DFT results

compound & symmetry & functional & atomic volume [Å3/atom] & observed \\
\hline
cubic Pt12 W1 & Im-3 & r2SCAN & 15.8 & - \\
orthorhombic N1 Ta3 Zn1 & Cmcm & r2SCAN & 14.1 & - \\
Mg8V5O16 & Cm & r2SCAN+U & 10.1 & - \\
orthorhombic Ge2 Se1 & Cmcm & optB86b-vdW & 24.9 & - \\
rhombohedral Bi1 Sb1 Sc2 & R-3m & r2SCAN & 26.3 & - \\
tetragonal Ag1 La1 O1 Se1 & P4/nmm & r2SCAN & 20.1 & - \\
MnIr5 & P2/m & r2SCAN+rVV10 & 14.0 & - \\
orthorhombic Al1 Ca1 Mg1 & Cmcm & r2SCAN & 24.3 & - \\
Ge3TeSe2 & P3m1 & optB86b-vdW & 24.3 & - \\
rhombohedral Ir4 Mg1 Tm3 & R-3m & r2SCAN & 17.9 & - \\
Nb3SBr4Cl3 & P3m1 & r2SCAN+rVV10 & 23.8 & - \\
Rb2Mg2Si2O7 & P-31m & r2SCAN & 11.9 & - \\
orthorhombic Ca2 La1 Si4 & Immm & r2SCAN & 22.7 & - \\
trigonal Au2 Cd3 & P-3m1 & r2SCAN & 21.2 & - \\
tetragonal Ge2 Nd1 Ni1 Ru1 & P4/nmm & r2SCAN & 17.3 & - \\
Ni3TeO6 & R3 & r2SCAN+U & 10.4 & volume = 10.37 Å³/atom (292 K, diffraction) \\
Ba4ZrN4 & P-1 & r2SCAN & 22.6 & - \\
tetragonal Au5 Cu4 & I4/mmm & r2SCAN & 15.0 & - \\
CaNiIn2 & Cmcm & r2SCAN+rVV10 & 21.0 & - \\
orthorhombic B1 Zn1 Zr3 & Cmcm & r2SCAN & 18.5 & - \\
monoclinic Cd3 I2 & C2/m & r2SCAN+D4 & 34.0 & - \\
cubic Co2 Ga1 Hf1 & Fm-3m & r2SCAN & 13.6 & - \\
rhombohedral Co4 Ni3 & R-3m & r2SCAN+rVV10 & 10.5 & - \\
CrB-type ZrAl & - & r2SCAN & 19.6 & - \\